First-principles data

Within revTPSS, tetragonal Nb₅Ga₃ [#140] is found to have a mean atomic volume of 17 Å³ per atom. In the lab, Nb5Ga3 (I4/mcm) shows a volume of 16.78 Å³/atom (diffraction).
L12 ZrRh₃ was studied in vdW-DF3-opt2, where its mean atomic volume equals 15 Å³ per atom. Measurements on ZrRh3 (Pm-3m) find a volume of 15.14 Å³/atom (diffraction).
orthorhombic CsPbI₂Br [#62] was studied in PBE0, where its mean atomic volume equals 46 Å³ per atom. In the lab, CsPbI2Br (P21/m) shows a volume of 48.16 Å³/atom (295 K, diffraction).
Nd3Ga3Ge2O10S3 [P-62c] was studied in HSE06+D3, where its mean atomic volume equals 15 Å³ per atom.
Within vdW-DF-cx, trigonal SrBi₂O₆ [#162] is found to have a mean atomic volume of 16 Å³ per atom. Experiment gives SrBi2O6 (P-31m) a volume of 15.77 Å³/atom (diffraction).
tetragonal cerium dicarbide [#139] was studied in GGA-PBEsol, where its mean atomic volume equals 14 Å³ per atom. Experimentally, CeC2 (I4/mmm) has a volume of 16.21 Å³/atom (diffraction).
rhombohedral TiF3 [R-3c] was studied in PET-OMATPES (a learned potential that was trained on r2SCAN), at its own relaxed structure and not DFT's (remark: in space group Pm-3m), where its mean atomic volume equals 15 Å³ per atom. Experimentally, it has a volume of 14.53 Å³/atom (diffraction).
Within optB86b-vdW, Fe3Al2Si3O12 [Ia-3d] is found to have a mean atomic volume of 10 Å³ per atom. Experiment gives Fe3Al2Si3O12 (Ia-3d) a volume of 9.57 Å³/atom (293 K, diffraction).
orthorhombic SmAlO₃ (samarium monoaluminate) [#62] was studied in revTPSS, where its mean atomic volume equals 10 Å³ per atom. Experimentally, SmAlO3 (Pnma) has a volume of 10.46 Å³/atom (diffraction).
tetragonal SeO₂ (selenious anhydride) [#135] was studied in r2SCAN+D4, where its mean atomic volume equals 15 Å³ per atom. In the lab, it shows a volume of 14.65 Å³/atom (173 K, diffraction).
CaMgSi [Pnma] was studied in AM05, where its mean atomic volume equals 22 Å³ per atom. Measurements on CaMgSi (Pnma) find a volume of 22.68 Å³/atom (100 K, diffraction).
tetragonal CsAuI₃ perovskite [#139] was studied in B3LYP, where its mean atomic volume equals 50 Å³ per atom. As measured, it has a volume of 41.49 Å³/atom (297 K, diffraction).